First-principles data

## wurtzite cuprous chloride
PBE+D3(BJ) results
volume: 19.1 Å3/atom
experimental value: volume 21.25 Å³/atom (diffraction)